Bi$_2$FeO$_5$ in Pnnm, #58
functional: r2SCAN+U+rVV10
volume: 14 Å³ per atom

Hf$_4$Pd in I4/mmm, #139
functional: GGA-PBEsol
volume: 20 Å³ per atom

Ba7B38O6 in R-3
functional: r2SCAN meta-GGA
volume: 11 Å³ per atom

SnIr$_2$O$_6$ in Pbcn, #60
functional: r2SCAN+rVV10
volume: 11 Å³ per atom

Sc$_2$(CN$_2$)$_3$ in R-3c, #167
functional: SCAN
volume: 13 Å³ per atom

HfGe2N4 in Pnma
functional: r2SCAN meta-GGA
volume: 13 Å³ per atom

Cs2ZnSi in Cmcm
functional: r2SCAN meta-GGA
volume: 38 Å³ per atom

V$_3$NiSb$_5$ in Cmc2$_1$, #36
functional: r2SCAN+rVV10
volume: 20 Å³ per atom

Mn4Al11 in P-1, no spin
functional: r2SCAN meta-GGA
volume: 14 Å³ per atom
measured: Mn4Al11 (P-1): volume 14.45 Å³/atom (diffraction)

Li$_4$Mn$_9$Fe$_2$GeO$_{16}$ in P-4m2, #115
functional: r2SCAN+U
volume: 12 Å³ per atom

GaNbWS$_5$ in P1, #1
functional: r2SCAN+rVV10
volume: 19 Å³ per atom

CuAl$_3$O$_6$ in R-3, #148
functional: r2SCAN meta-GGA
volume: 9 Å³ per atom

SnGe$_5$Si in R-3m, #166
functional: r2SCAN meta-GGA
volume: 23 Å³ per atom

Sr$_2$Cu$_2$IrO$_5$ in P2/m, #10
functional: r2SCAN meta-GGA
volume: 15 Å³ per atom

Fe$_{11}$O$_{16}$ in P2/m, #10
functional: r2SCAN+U
volume: 11 Å³ per atom

BaLaNb$_2$O$_7$ in Imma, #74
functional: r2SCAN meta-GGA
volume: 14 Å³ per atom

BaZnO in P4/nmm, #129
functional: r2SCAN meta-GGA
volume: 20 Å³ per atom

ZnGa$_2$SiN$_4$ in Pmn2$_1$, #31
functional: r2SCAN meta-GGA
volume: 11 Å³ per atom

CaIr$_2$As$_2$ in I4/mmm, #139
functional: r2SCAN meta-GGA
volume: 19 Å³ per atom

Sn$_2$GeAs$_4$ in C2/m, #12, treated as non-magnetic
functional: r2SCAN+rVV10
volume: 27 Å³ per atom

Ga$_5$BiP$_4$ in I-4, #82
functional: r2SCAN+rVV10
volume: 22 Å³ per atom

Ca$_3$IrO$_5$ in P-1, #2
functional: r2SCAN+rVV10
volume: 13 Å³ per atom

SrFeCuAs$_2$ in P3m1, #156
functional: r2SCAN meta-GGA
volume: 21 Å³ per atom

Ru$_3$AlSb$_4$ in P2/m, #10
functional: r2SCAN+rVV10
volume: 19 Å³ per atom

Mo2O(PO4) in I41/amd
functional: r2SCAN+U
volume: 13 Å³ per atom

B2O2S in P-1
functional: r2SCAN+rVV10
volume: 14 Å³ per atom

MoSiO5 in P4/mnc
functional: r2SCAN+rVV10
volume: 14 Å³ per atom

CdBeO$_2$ in P-42$_1$m, #113
functional: r2SCAN meta-GGA
volume: 10 Å³ per atom

EuTiCr$_3$As$_5$ in Pnma, #62
functional: r2SCAN meta-GGA
volume: 19 Å³ per atom

Ti$_5$Si$_2$O in Pnma, #62
functional: r2SCAN meta-GGA
volume: 14 Å³ per atom

NbAsS5 in C2
functional: r2SCAN+rVV10
volume: 26 Å³ per atom

LaMn2P4 in I4/mmm
functional: r2SCAN meta-GGA
volume: 17 Å³ per atom